First-principles data

Formula	Space group	Case	Theory	Remark	Result	expt.
Hg4ZnS5	I-4m2	on the lattice of Cd4ZnS5	PBE0	-	computed band gap 1.45 eV	-
LiScBr4	P2/m	-	r2SCAN	doubtful	mean electron mass 1.36 electron masses	-
SrCO3	R3m	-	HSE06	-	volume 13.1 Å³ per atom	SrCO3 (Pnma): volume 12.76 Å³/atom (diffraction)
Pt-Cu-Al compound Pt2CuAl	No. 65	-	HISS	-	volume 13.7 Å³ per atom	-
PdAuZn	I4mm	-	PBEsol	-	lowest optical phonon at the zone centre (negative if imaginary) 97.55 cm⁻¹	-
CuAlS2 (copper aluminum sulfide)	No. 156	-	HSEsol	-	volume 18.3 Å³ per atom	CuAlS2 (I-42d): volume 18.38 Å³/atom (diffraction)
Ca-Ag-Zn compound Ca2AgZn	No. 123	-	PBEsol	without LO-TO splitting	top optical phonon 196 cm⁻¹	-
In5GaSe6 (indium gallium selenide)	No. 8	-	rVV10	-	bulk modulus 27 GPa	-